Formula; Symmetry; Functional; Cell volume per atom [A^3/atom]; experiment
hexagonal LaScO3; P63/mmc, No. 194; PBEsol; 14.8; LaScO3 (Pnma): volume = 13.31 Å³/atom (diffraction)
1T-NiTe2; P-3m1; PBEsol; 21.8; volume = 22.94 Å³/atom (diffraction)
tetragonal ordered LiAl0.5Ga0.5C; P-4m2, No. 115; rev-vdW-DF2; 10.1; -
orthorhombic ordered Zr0.5Ti0.5Si2; Amm2, No. 38; PET-OMAD-S (machine-learned potential); 15.1; -
rhombohedral ordered InP0.5As0.5; R3m, No. 160; PET-OMAD-S+D3(BJ) (machine-learned potential); 26.0; -
rhombohedral ordered In1.5Al0.5O3; R3, No. 146; PBEsol; 11.6; -
tetragonal Fe3C2; I4/mmm, No. 139; PBE; 9.2; -
monoclinic In5GaTe2Se4; Cm, No. 8; PBE+D3(BJ); 30.3; -